crystal  space group  method  volume [A^3/atom]  measured
SeSO4Cl2  P1  rev-vdW-DF2  21.0  -
TaNiIr2  P4/mmm, #123  DFT (r2SCAN)  14.1  -
Cs2MgCrH6  P-3m1, #164  DFT (r2SCAN)  17.6  -
KCo2F7  I4/mmm, #139  r²SCAN+U  12.1  -
BaN2  C2/c, #15  DFT (r2SCAN)  18.5  volume = 18.39 Å³/atom (295 K, diffraction)
SrHgBi  P6_3mc, #186  DFT (r2SCAN)  33.3  -
cubic perovskite KMgF3  Pm-3m  DFT (PBE)  13.3  volume = 12.67 Å³/atom (diffraction)
BaPdF4  I4/mcm  DFT (PBE)  17.9  -
Cs2NaScF6  P4/mmm  DFT (r2SCAN)  17.4  -
SrZnAs2  Imm2, #44  DFT (r2SCAN)  23.1  -
YNi2Ge3  I4/mmm, #139  DFT (r2SCAN)  16.4  -
MgIrIn2  Cmcm, #63  DFT (r2SCAN)  20.3  -